Simulation summary

Crystal  Space group  Case  Functional  Remark  Result  experimental value
Ta3Nb3C2P4  P-3m1, #164  at the lattice parameters of Ta3Nb3C2As4  DFT-PBEsol  -  near-Fermi-level density of states (DOS, window half-width ≈ 0.4 eV) 0.747 states/eV per atom  -
ruthenium cobalt nickel silicide Ru2Co2NiSi10  R3m, #160  +0.75% [0001] uniaxial strain  DFT-PBE  -  avg. transverse strain ε_T -0.224 %  -
CsGeI2Br  Pmmm  +1% uniaxial strain along [100]  DFT-PBE  -  longest Br–neighbour distance in the first coordination sphere 2.762 Å; avg. transverse strain ε_T -0.170 %  -
GaAl2N3  P3m1  -  GW (G₀W₀@PBE)  -  calculated E_gap 4.20 eV  GaAl2N3 (alloy, P63mc): band gap 4.87 eV (film, optical transmittance and reflectance)
fluorite thorium dioxide  -  +2% biaxial strain in (001), no Poisson relaxation  PBEsol+D3(BJ)-ATM  -  low-frequency dielectric constant 22.3  unstrained ThO2 (Fm-3m): static permittivity 18.9 (298 K, at 300 kHz)
V2S3Se  -  two-dimensional crystal, strained +4% along both in-plane axes  DFT (LDA)  doubtful  work function φ 6.08 eV  -
bixbyite lanthanum oxide  -  +2.4% biaxial strain in (111), no Poisson relaxation  DFT-r2SCAN  without LO-TO splitting  top zone-centre optical mode 487 1/cm  unstrained La2O3 (P-3m1): highest zone-centre phonon 408 cm⁻¹ (single crystal, Raman spectroscopy)
silver sulfide  Cmcm, #63  P21/c before relaxation  DFT-PBEsol  doubtful: it relaxed to a cell whose proportions differ from the given one's by over 8%  E_form -0.04 eV atom⁻¹  Ag2S (P21/c): formation enthalpy -32.6 kJ/mol
zinc tin phosphide  I-42d, #122  at the lattice parameters of ZnGeP2  DFT-r2SCAN  -  hole conductivity effective mass (directional harmonic mean) 0.211 mₑ  -
PNbC2  P6_3mc, #186  1 GPa  PBE+D3(BJ)  -  near-Fermi-level density of states (DOS, window half-width ≈ 0.2 eV) 0.552 states/eV per atom  -
AuCuSn2  Pnnm  +2% uniaxial strain along [010]  DFT-r2SCAN  -  calculated E_gap 0.00 eV  -
Re2MoO9  P4/mmm  -2% uniaxial strain along [110]  DFT-PBE  -  volume 13.6 Å^3/atom  -
CaB2SnO6  R-3, #148  16 GPa  DFT-PBE  -  unit cell dimension a 4.813 Å; lattice parameter c 15.19 Å; density ρ 4.519 g/cm3; avg. NN distance r_NN 1.525 Å; shortest Ca–X distance (X in the first shell) 2.268 Å; longest Ca–neighbour distance in the first coordination sphere 2.268 Å  CaB2SnO6 (nordenskioldine, dolomite type, R-3) at ambient pressure: a = 4.857, c = 16.066 Å, density 4.2 g/cm³ (measured specific gravity)
indium gallium arsenide InGaAs2  P3m1, #156  -1% biaxial strain parallel to (0001)  DFT-PBE  -  volume 26.3 Å^3/atom  -
MnZnAl4Te8  C2  -1% biaxial strain in the (001) plane  DFT-PBEsol  -  longest Mn–neighbour distance in the first coordination sphere 2.669 Å; relative change in the (001) interplanar spacing 0.903 %  -
Ag4PdNiSn2  Pm  -  DFT-PBE  doubtful: it includes the strain energy of another functional's geometry  E_form -0.03 eV atom⁻¹  -
SnGe3O8  C2/m  +1% uniaxial strain along [001]  RPBE  -  calculated E_gap 1.49 eV  -
GeSi3  R3m  -  DFT-PBE  -  bulk elastic modulus 82 GPa  -
titanium molybdenum selenide TiMoSe4  Imma, #74  -  DFT-r2SCAN  -  E_form -0.82 eV atom⁻¹  -
lanthanum magnesium bismuth antimonide LaMgBiSb  P4/nmm, #129  -  DFT-PBE  without LO-TO splitting  top zone-centre optical mode 227 1/cm  -
hafnium tantalum chromium carbide HfTa3Cr2C6  C2, #5  spins antiparallel between neighbouring (001) planes  DFT-PBEsol  -  volume 10.5 Å^3/atom  -
2H-tin disulfide  -  -  PBE+D3(BJ)  -  calculated lowest direct bandgap 1.738 eV  smallest direct gap 2.88 eV (CdI2 type (C6), direct transition, optical absorption)
alpha-calcium fluoride  -  -0.5% [001] uniaxial strain  PBE+D3(BJ)  -  strain-induced change in total energy 0.226 meV per atom; uniaxial stress σ (positive in tension) -0.708 GPa  -
Mn-Fe-Pt-Ni compound Mn2FePtNi12  Pmmm, #47  +1% biaxial strain parallel to (010)  DFT-PBEsol  -  calculated E_gap 0.00 eV  -